DFT results

* spinel Y2CdS4 (space group Fd-3m): SevenNet-0 (machine-learned potential) ΔE_f -1.68 eV atom⁻¹
* Rh₂AuGe (space group Fm3̄m, #225): rSCAN ΔE_f -0.12 eV atom⁻¹
* TiAg (space group I4₁/amd, #141): HSE06 (remark: doubtful) ΔE_f 0.07 eV atom⁻¹ [experiment: TiAg (P4/nmm): formation enthalpy -3.199 kJ/mol (powder, direct synthesis calorimetry)]
* Zn₅Te₂SSe₂ (space group P1, #1), ordering with P1 symmetry, 39% of pairs unlike: HSE06 ΔE_f -0.77 eV atom⁻¹
* Al₂ZnN (space group Cmcm, #63): BEEF-vdW (remark: doubtful: it includes the strain energy of another functional's geometry) ΔE_f -0.25 eV atom⁻¹
* Sc₂NiGaO₆ (space group R3, #146): r²SCAN ΔE_f -2.65 eV atom⁻¹
* B₂In₃N₄P (space group I4̄m2, #119): PBEsol ΔE_f 0.02 eV atom⁻¹
* Hg₅SnSe₅Te (space group Pmm2, #25): WC (remark: doubtful: it includes the strain energy of another functional's geometry) ΔE_f -0.16 eV atom⁻¹
* YAuOSe (space group Cmme, #67): r²SCAN ΔE_f -2.14 eV atom⁻¹
* CuBS₂ (space group P2₁, #4): r²SCAN ΔE_f -0.40 eV atom⁻¹
* Ti2Ru4Ni2B (space group I4/mmm): r²SCAN ΔE_f -0.44 eV atom⁻¹
* La₂ZnSi (space group P4/mmm, #123): SevenNet-0 (machine-learned potential) ΔE_f -0.47 eV atom⁻¹
* yttrium dodecaboride (space group Fm3̄m, #225): r²SCAN ΔE_f -0.26 eV atom⁻¹
* Sn₃Pb₃STe₅ (space group Cm, #8): r²SCAN ΔE_f -0.40 eV atom⁻¹
* Ni3Ag (space group Pmm2): RPA@PBEsol (remark: doubtful: it includes the strain energy of another functional's geometry) ΔE_f 0.24 eV atom⁻¹
* Hf4SnS3Se7 (space group P3m1): LAK (remark: doubtful: it includes the strain energy of another functional's geometry) ΔE_f -1.33 eV atom⁻¹
* Ni₉ZnSb₂ (space group P4/mmm, #123): MS0 (remark: doubtful) ΔE_f -0.14 eV atom⁻¹
* Ge₂C₃ (space group Imma, #74): r2SCAN+D3(BJ)-ATM ΔE_f 0.61 eV atom⁻¹
* Si2GeO6 (space group C222): SCAN (remark: doubtful: it includes the strain energy of another functional's geometry) ΔE_f -2.62 eV atom⁻¹
* BaPd₂Ga (space group Pmmn, #59): AM05 (remark: doubtful: it includes the strain energy of another functional's geometry) ΔE_f -0.66 eV atom⁻¹
* TiFe₃In₂ (space group P4/mmm, #123): r2SCAN-L (remark: doubtful: it includes the strain energy of another functional's geometry) ΔE_f 0.10 eV atom⁻¹
* Na5AuCl4 (space group C2/m): r2SCAN-L (remark: doubtful: it includes the strain energy of another functional's geometry) ΔE_f -1.65 eV atom⁻¹
* Y2S2Te (space group P-3m1): PET-OMat-S (machine-learned potential) ΔE_f -1.87 eV atom⁻¹
* Hf₄TaSe₈Te₂ (space group P3m1, #156): r2SCAN+rVV10 ΔE_f -1.28 eV atom⁻¹
* HfV₂C₂ (space group C2/m, #12), C2/m-ordered: PBEsol ΔE_f -0.54 eV atom⁻¹
* TiW₃C₂N₂ (space group P3m1, #156): PET-OMat-S (machine-learned potential) ΔE_f -0.40 eV atom⁻¹
* TaNb₄N₅ (space group R3̄m, #166): LDA (remark: doubtful: it includes the strain energy of another functional's geometry) ΔE_f -1.38 eV atom⁻¹
* InAlB₂P₄ (space group I4̄2m, #121): RPA@r2SCAN ΔE_f -0.19 eV atom⁻¹
* Pd₄Ag₂ZnGa (space group P4/mmm, #123): r²SCAN ΔE_f -0.44 eV atom⁻¹
* Ti₃GaC (space group Pm3̄m, #221): SevenNet-l3i5 (machine-learned potential) ΔE_f -0.69 eV atom⁻¹
* C12H4P2Se2 (space group P-1): HSE06+D3(BJ) (remark: doubtful: it includes the strain energy of another functional's geometry) ΔE_f 0.46 eV atom⁻¹
* MgSb2O6 (space group P-421m): SevenNet-0 (machine-learned potential) ΔE_f -1.68 eV atom⁻¹ [experiment: MgSb2O6 (P42/mnm): formation enthalpy -1733 kJ/mol, or -1.996 eV per atom (at 298 K, from the Gibbs energy and entropy)]